First-principles data

We ran DFT (r2SCAN) on cubic Au2Yb (Fd-3m) and found that its volume is 20.4 Å^3/atom. Measurements on Au2Yb (I4/mmm) find a volume of 19.54 Å³/atom (diffraction).

When tetragonal Pt6CrMo (P4/mmm) (under biaxial strain of +3% in the (100) plane) is calculated with DFT (PBEsol), the net magnetization is 0.52 Bohr magnetons per atom.

When triclinic C6H14As4O4Te2 (P-1) is calculated with HSE06+D3(BJ), the calculated smallest direct gap is 1.395 eV and the harmonic mean of the directional hole effective masses is 1.499 m_e.

We ran hybrid DFT (HSE06) on monoclinic Al2B6P2Sb5As (Cm) and found that its calculated energy gap is 0.00 eV.

When WAu3 (Pmmn) (+0.75% uniaxial strain along [010]) is calculated with DFT (r2SCAN), the maximum first-shell bond length around tungsten is 3.030 Å and the avg. transverse strain εT is -0.281 %.

We ran vdW-DF-cx on orthorhombic Al2Fe5Si (Fmmm) and found that its average DOS within approximately ±0.4 eV of the Fermi level is 0.757 states/eV per atom and its maximum site-projected spin moment is 2.020 Bohr magnetons.

When PdCu4 (P42/m) is calculated with PBEsol+DMFT, the largest paramagnetic-state d-shell local moment at long times is 0.013 Bohr magnetons, the instantaneous d-shell moment (maximum over sites) is 0.583 Bohr magnetons and the quasiparticle mass enhancement factor m*/mb is 1.004.

When monoclinic Lu2C3N6 (C2/m) is calculated with DFT (PBEsol), the volume is 11.8 Å^3/atom. When Lu2C3N6 (R32) is measured, the volume is 15.16 Å³/atom (293 K, diffraction).

When hexagonal chromium titanium aluminium carbide (P6_3/mmc) (under uniaxial strain of +2% in the [0001] direction) is calculated with hybrid DFT (HSE06), the average DOS within approximately ±0.4 eV of the Fermi level is 0.260 states/eV per atom, the spin polarisation of the electronic states near the Fermi level is 14.74 % and the maximum site-projected spin moment is 2.171 Bohr magnetons.

We ran EAM (force field) on orthorhombic Pd3Co5 (Pmm2) and found that its volume is 12.7 Å^3/atom.

We ran hybrid DFT (HSE06) on cubic Cu4AgDy (F-43m) (+2% equibiaxial strain in (111), other strain components zero) (remark: doubtful: the cells may be in different spin or electronic states, so their differences needn't come from the stated change) and found that its average DOS within approximately ±0.2 eV of the Fermi level is 0.401 states/eV per atom, its spin polarisation of the electronic states near the Fermi level is -25.12 % and its maximum site-projected spin moment is 5.110 Bohr magnetons.

When CrAu2 (I4/mmm) (+2.4% uniaxial strain along [001]) is calculated with DFT (PBEsol), the average DOS within approximately ±0.4 eV of the Fermi level is 0.685 states/eV per atom, the maximum site-projected spin moment is 3.353 Bohr magnetons, the orbital moment of the most magnetic element is -0.042 Bohr magnetons, the elastic strain energy is 3.635 meV/atom and the axial stress under uniaxial loading (tensile positive) is 3.059 GPa.